1. Zr3Ti6CN2 (space group C2/m): HSE06 average volume per atom 15.2 Å³/atom
2. cubic perovskite strontium ferrate(IV) (space group Pm-3m), +3% uniaxial strain parallel to [001]: r²SCAN average volume per atom 11.4 Å³/atom
3. SrPt2ZnCd (space group I-4m2): r²SCAN average volume per atom 21.2 Å³/atom
4. Ga2AlP3 (space group Pmm2): PET-OMAD-S (machine-learned potential) average volume per atom 20.2 Å³/atom
5. β-beryllia, -1% uniaxial strain parallel to [110]: MS0 average volume per atom 7.0 Å³/atom; vs expt.: unstrained BeO (P42/mnm): volume = 6.97 Å³/atom (diffraction)
6. hexagonal diamond tin (space group P63/mmc): r²SCAN average volume per atom 35.4 Å³/atom; vs expt.: Sn (I41/amd): volume = 27.05 Å³/atom (diffraction)
7. Ge2SiC (space group P-4m2): PBEsol average volume per atom 16.3 Å³/atom
8. GaSc2Au (space group Fm-3m): r²SCAN+SOC average volume per atom 19.2 Å³/atom
9. Lu2RuP (space group Amm2): BEEF-vdW average volume per atom 19.8 Å³/atom
10. MgTi2C (space group R3m): r²SCAN+SOC average volume per atom 15.5 Å³/atom
11. ZnTl2Se4 (space group I-4): r²SCAN average volume per atom 28.4 Å³/atom
12. Cs2AsNO6 (space group Pmm2): r²SCAN average volume per atom 19.1 Å³/atom
13. double perovskite cesium sodium indium chloride: B1WC average volume per atom 28.9 Å³/atom
14. Pb3SnSeTe3 (space group P4/mmm), (001) plane strained biaxially by +3%: SCAN average volume per atom 34.4 Å³/atom
15. Heusler Co2MnGa (space group Fm-3m), +4.5% uniaxial strain along [111]: PBEsol average volume per atom 11.5 Å³/atom
16. Si3C (space group C2/m), (001) plane strained biaxially by -0.75%: PBEsol average volume per atom 14.5 Å³/atom
17. Ca2Mn4N2AsP (space group Amm2): PET-OMat-S (machine-learned potential) (remark: not the ground state) average volume per atom 13.4 Å³/atom
18. CsSr2O6I (space group R-3): LDA average volume per atom 17.2 Å³/atom
19. MnPd5 (space group P-62m): HSE06 (remark: not the ground state) average volume per atom 15.1 Å³/atom
20. MgBe2HgTe4 (space group P-42m): MACE-MPA-0 (machine-learned potential) average volume per atom 28.7 Å³/atom
21. Hg2SeTe (space group P3m1): Stillinger-Weber (force field) average volume per atom 30.8 Å³/atom
22. Ca2Pt3Au (space group R-3m): vdW-DF-C09 average volume per atom 19.0 Å³/atom
23. YPd2Al (space group P63/mmc), at 12 GPa: PBEsol average volume per atom 16.8 Å³/atom
24. Cr3Si-type Mo3Sn, (001) plane strained biaxially by -2%: HSE06 average volume per atom 15.8 Å³/atom